Calculated properties

InAl5P2As4 (space group P3m1), -1% biaxial strain in the (0001) plane / HSE06 / theoretical smallest direct gap: 2.059 eV / median energy of the optical transitions: 5.444 eV / energy relative to the unstrained cell: 2.692 meV/atom / mean in-plane stress, positive in tension: -1.709 GPa
ilmenite-type zinc metatitanate, +3% biaxial strain in the (0001) plane / HSE06 / theoretical smallest direct gap: 4.754 eV / hole mass (harmonic mean over directions): 1.705 m_e / energy relative to the unstrained cell: 23.41 meV/atom / mean in-plane stress, positive in tension: 12.30 GPa; vs measured: unstrained ZnTiO3 (R-3): band gap = 3.1 eV
ScInS<sub>2</sub> (space group #164) / HSE06 (remark: doubtful) / theoretical smallest direct gap: 2.024 eV
Ba2Ca4TiO8 (space group I4/mmm) / HSE06 / theoretical smallest direct gap: 4.224 eV / median energy of the optical transitions: 9.787 eV
Cs<sub>2</sub>GeF<sub>2</sub>Br<sub>2</sub>Cl<sub>2</sub> (space group #69) / PBEsol / theoretical smallest direct gap: 2.377 eV
K2CuAuC4 (space group P4/mmm) / HSE06 / theoretical smallest direct gap: 2.952 eV
C<sub>6</sub>H<sub>11</sub>I<sub>3</sub>N<sub>2</sub>O (space group #14) / LDA / theoretical smallest direct gap: 1.853 eV
ZnSiCl<sub>6</sub> (space group #148), on the lattice of CdSiCl6 / r2SCAN-L / theoretical smallest direct gap: 2.384 eV
C4O2Se4 (space group P21/c), at 1.5 GPa / LDA / theoretical smallest direct gap: 2.184 eV
ScO<sub>2</sub> (scandium dioxide) (space group #12), -2.4% biaxial strain in the (001) plane / HSE06 / theoretical smallest direct gap: 5.338 eV / mean in-plane stress, positive in tension: -8.694 GPa
CsYCl2Br2 (space group R3m, rhombohedral) / HSE06@PBE / theoretical smallest direct gap: 5.631 eV
Ca<sub>2</sub>Ta<sub>2</sub>O<sub>7</sub> (calcium pyrotantalate) (space group #227), +0.8% uniaxial strain along [111] / r2SCAN / theoretical smallest direct gap: 2.695 eV
InGa3Al2N6 (space group C222) / GW (G₀W₀@PBEsol) / theoretical smallest direct gap: 2.949 eV
Sc<sub>3</sub>AlIn<sub>2</sub>F<sub>14</sub> (space group #44) / PBEsol / theoretical smallest direct gap: 3.453 eV
Sr4Li3AgTe4F4 (space group I-42m), -3% uniaxial strain along [110], other dimensions held / HSE06 / theoretical smallest direct gap: 3.212 eV
C<sub>18</sub>H<sub>4</sub>Br<sub>4</sub>N<sub>4</sub>S<sub>4</sub> (space group #2) / HSE06+D3(BJ) / theoretical smallest direct gap: 2.068 eV
KFeAlH<sub>6</sub> (space group #149), on the lattice of KOsAlH6 / HSEsol / theoretical smallest direct gap: 3.312 eV
InGa3O6 (space group Cm) / HSE06 / theoretical smallest direct gap: 3.544 eV; vs measured: In0.5Ga1.5O3 (alloy, monoclinic beta-Ga2O3 type (dominant), C2/m): band gap = 4.55 eV (film)
Ge3Si3N8 (space group C2), on the lattice of Sn3Si3N8 / r2SCAN / theoretical smallest direct gap: 1.784 eV
Hg<sub>2</sub>Cd<sub>4</sub>S<sub>2</sub>Te<sub>3</sub>Se (space group #8), on the lattice of Hg2Zn4S2Te3Se / r2SCAN (remark: doubtful: the gap is so narrow that the bands may be crossed or inverted) / theoretical smallest direct gap: 0.045 eV
C<sub>5</sub>H<sub>5</sub>I<sub>3</sub>GaN (space group #14), on the lattice of C5H5Br3GaN / HSE06+D3(BJ) / theoretical smallest direct gap: 3.698 eV / shear modulus (Hill average): 6.89 GPa / Young's modulus (Hill average): 18.73 GPa / Poisson's ratio (Hill average): 0.359
Mg3Cd2ZnSe6 (space group P3m1) / M06-SX / theoretical smallest direct gap: 2.296 eV
C<sub>6</sub>H<sub>12</sub>Se<sub>2</sub> (space group #2) / r2SCAN+D3(BJ) / theoretical smallest direct gap: 2.089 eV
La2O3 (space group Pnma), +1% biaxial strain in the (100) plane / LDA (VWN) / theoretical smallest direct gap: 2.653 eV; vs measured: La2O3 (C-form, Ia-3): optical gap = 5.6 eV (film, onset of strong absorption, UV absorption edge)
36H-carborundum (space group #156) / B1WC / theoretical smallest direct gap: 3.975 eV; vs measured: SiC (3C, F-43m): smallest direct gap = 6.0 eV (298 K)
ordered In<sub>0.4</sub>Al<sub>0.6</sub>P<sub>0.4</sub>Sb<sub>0.6</sub> (space group #160) / HSE06 / theoretical smallest direct gap: 0.416 eV
ordered In<sub>0.8</sub>Al<sub>0.2</sub>Sb<sub>0.8</sub>As<sub>0.2</sub> (space group #119) / B1WC / theoretical smallest direct gap: 0.434 eV
CAsF5N2OSe2 (space group P2_1/c) / r2SCAN+rVV10 / theoretical smallest direct gap: 2.383 eV
C<sub>6</sub>FI<sub>2</sub>N<sub>3</sub>O<sub>6</sub> (space group #5), -2% uniaxial strain along [001] / r2SCAN+D3(BJ) / theoretical smallest direct gap: 2.252 eV
Sr3As2 (space group Fdd2) / r2SCAN / theoretical smallest direct gap: 1.341 eV
Zn<sub>3</sub>Al<sub>3</sub>Si<sub>2</sub>TaO<sub>14</sub> (space group #150) / WC / theoretical smallest direct gap: 3.506 eV
ordered Cd<sub>0.4</sub>Hg<sub>0.6</sub>Te (space group #119) / HSE06 / theoretical smallest direct gap: 0.536 eV